compound	symmetry	system	experimental value	theory	result
tungsten(IV) oxide	-	thin film exposing the (100) face, thickness ≈ 10 Å, Se substituted for the outermost O	-	PBEsol	near-Fermi-level density of states (DOS, window half-width ≈ 0.2 eV) 0.499 states/eV per atom
NbSn2S6	P-3m1	P substituting for S (site 3 of 3), 1 in 24	-	r2SCAN+D3(BJ)	substitution energy E_sub 1.5 eV
ordered W0.5Mo0.5S2	P-6m2, hexagonal	As_S (next to 3 W), 1 out of 16	undoped W0.5Mo0.5S2 (alloy, P63/mmc): band gap = 1.4 eV (photoluminescence at ambient conditions)	r2SCAN+rVV10	calculated width of the largest electronic gap close to EF 0.426 eV; calculated HOMO-LUMO gap 0.000 eV
δ-titanium(III) nitride	-	(001) facet, 6.4 Å thin film	-	PBE	surface energy σ 1.2 J/m2
ordered Si0.5Sn0.375Ge0.125	P-43m, cubic	-	-	PBEsol	near-Fermi-level density of states (DOS, window half-width ≈ 0.4 eV) 0.048 states/eV per atom; Voigt–Reuss–Hill shear modulus 40.92 GPa; isotropic Young's modulus in the Voigt–Reuss–Hill (VRH) scheme 101.5 GPa; maximum zone-centre vibrational frequency of the computational cell 356.4 cm^-1; mixing energy relative to SiSn and SiGe in the F-43m structure 23.28 meV/atom; Poisson's ratio from the Hill-averaged bulk and shear moduli 0.240
GaAl2As3	-	thin film exposing the (010) face, approx. thickness: 12 Å, orientation: {110} (parent cubic basis)	-	revPBE	EA 3.8 eV
ScCdInO4	Imma, orthorhombic	neutral V_Cd, supercell size: 28 atoms	-	PBE	calculated width of the largest electronic gap close to EF 1.598 eV; calculated HOMO-LUMO gap 0.065 eV
ReSi	P213	-	a = 4.775 Å (FeSi type), density = 13.1 g/cm³ (FeSi type (B20), X-ray)	PBEsol	lattice parameter a 4.764 Å; crystallographic density Dx 13.16 g/cm^3; mean nearest-neighbour distance 2.398 Å; separation of the closest pair of atoms 2.398 Å